First-principles data

TaNbC in P3m1, +1% uniaxial strain along [1-100] / DFT-PBEsol / a-axis lattice constant: 3.122 Å / unit-cell edge length c: 4.924 Å / density: 11.49 g cm⁻³ / average nearest-neighbor distance: 2.178 Å / shortest C–neighbor distance in the first coordination shell: 2.176 Å / d_max from C to its first coordination shell: 2.192 Å
Nb3WO8 in P2/m, +2% biaxial strain in the (001) plane / DFT-r2SCAN / a-axis lattice constant: 5.059 Å / cell length b: 2.886 Å / unit-cell edge length c: 9.678 Å / density: 6.940 g cm⁻³ / average nearest-neighbor distance: 2.002 Å / shortest Nb–neighbor distance in the first coordination shell: 2.003 Å
Cs₂Zn₂Cl₃Br₃ in P-6m2 / DFT-PBE / a-axis lattice constant: 7.626 Å / unit-cell edge length c: 6.346 Å / density: 3.858 g cm⁻³ / average nearest-neighbor distance: 2.807 Å / shortest Zn–neighbor distance in the first coordination shell: 2.498 Å / d_max from Zn to its first coordination shell: 2.650 Å
Hg4Sn2S5Te in P3m1, at 1 GPa / DFT-r2SCAN / a-axis lattice constant: 4.028 Å / unit-cell edge length c: 19.45 Å / density: 8.065 g cm⁻³ / average nearest-neighbor distance: 2.798 Å / shortest Sn–neighbor distance in the first coordination shell: 2.794 Å / d_max from Sn to its first coordination shell: 3.008 Å
TiCrCSi in R3m / DFT-r2SCAN / a-axis lattice constant: 2.961 Å / unit-cell edge length c: 18.73 Å / density: 4.902 g cm⁻³ / average nearest-neighbor distance: 2.148 Å / shortest Si–neighbor distance in the first coordination shell: 2.558 Å / d_max from Si to its first coordination shell: 2.961 Å
Li4Tl2CSe in R-3m / DFT-PBE / a-axis lattice constant: 3.991 Å / unit-cell edge length c: 33.35 Å / density: 5.712 g cm⁻³ / average nearest-neighbor distance: 2.586 Å
Al₂WMo in C2/m, -1% (001) biaxial strain / DFT-r2SCAN / a-axis lattice constant: 5.380 Å / cell length b: 8.452 Å / unit-cell edge length c: 2.724 Å / density: 9.275 g cm⁻³ / average nearest-neighbor distance: 2.677 Å / shortest W–neighbor distance in the first coordination shell: 2.677 Å
alpha-quartz silicon(IV) oxide, -3% (0001) biaxial strain / DFT-PBEsol / a-axis lattice constant: 4.810 Å / unit-cell edge length c: 5.486 Å / density: 2.723 g cm⁻³ / average nearest-neighbor distance: 1.619 Å / shortest O–neighbor distance in the first coordination shell: 1.619 Å / d_max from O to its first coordination shell: 1.625 Å [observed: unstrained SiO2 (P3221): a = 4.913, c = 5.405 Å (diffraction); unstrained SiO2 (β-quartz (low-temperature form, trigonal), P3121): density 2.65 g/cm³ (293 K)]
Pb₂SeTe in C2/m, C2/m ordering / DFT-PBEsol / a-axis lattice constant: 23.05 Å / cell length b: 4.438 Å / unit-cell edge length c: 7.672 Å / density: 8.356 g cm⁻³ / average nearest-neighbor distance: 3.107 Å / conventional unit cell angle β: 109.3 °
MgTiO3 in P4mm, at 5 GPa / DFT (LDA) / a-axis lattice constant: 3.648 Å / unit-cell edge length c: 4.151 Å / density: 3.611 g cm⁻³ / average nearest-neighbor distance: 1.857 Å / shortest Ti–neighbor distance in the first coordination shell: 1.724 Å / d_max from Ti to its first coordination shell: 1.724 Å [observed: MgTiO3 (hexagonal, R-3) at ambient pressure: density 3.85 g/cm³ (298 K)]
AgAlOSe in Pmm2, at a pressure of 1.5 GPa / PBE+D3(BJ) / a-axis lattice constant: 2.902 Å / cell length b: 4.754 Å / unit-cell edge length c: 6.120 Å / density: 4.520 g cm⁻³ / average nearest-neighbor distance: 2.175 Å / shortest Ag–neighbor distance in the first coordination shell: 2.623 Å
Ag₂NiSn in Fm-3m / DFT-PBE / a-axis lattice constant: 6.516 Å / density: 9.437 g cm⁻³ / average nearest-neighbor distance: 2.822 Å
Nb₂O₅ (diniobium pentoxide) in P2/m, uniaxial strain ∥ [010]: -3% / DFT-r2SCAN / a-axis lattice constant: 3.878 Å / cell length b: 3.737 Å / unit-cell edge length c: 6.662 Å / density: 4.657 g cm⁻³ / average nearest-neighbor distance: 1.898 Å / shortest O–neighbor distance in the first coordination shell: 1.896 Å [observed: Nb2O5 (P2/m): a = 21.08, b = 3.83, c = 19.33 Å (298 K, powder X-ray diffraction, on the paper's own axes); unstrained Nb2O5 (H-Nb2O5, P2/m): density 4.55 g/cm³]
MnFeGaAs in P2₁, +0.75% (010) biaxial strain / DFT-PBEsol / a-axis lattice constant: 4.679 Å / cell length b: 4.605 Å / unit-cell edge length c: 4.724 Å / density: 8.341 g cm⁻³ / average nearest-neighbor distance: 2.357 Å / shortest As–neighbor distance in the first coordination shell: 2.326 Å
In₆PAs₂Sb₃ in Cm, -1% (100) biaxial strain / DFT-r2SCAN / a-axis lattice constant: 5.914 Å / cell length b: 5.802 Å / unit-cell edge length c: 18.10 Å / density: 6.604 g cm⁻³ / average nearest-neighbor distance: 2.767 Å / shortest In–neighbor distance in the first coordination shell: 2.641 Å
Ta₂Nb₄C₃ in C2/m, 50% unlike-species pairs, C2/m ordering / DFT (LDA) / a-axis lattice constant: 11.19 Å / cell length b: 3.087 Å / unit-cell edge length c: 7.257 Å / density: 10.51 g cm⁻³ / average nearest-neighbor distance: 2.164 Å / conventional unit cell angle β: 103.9 °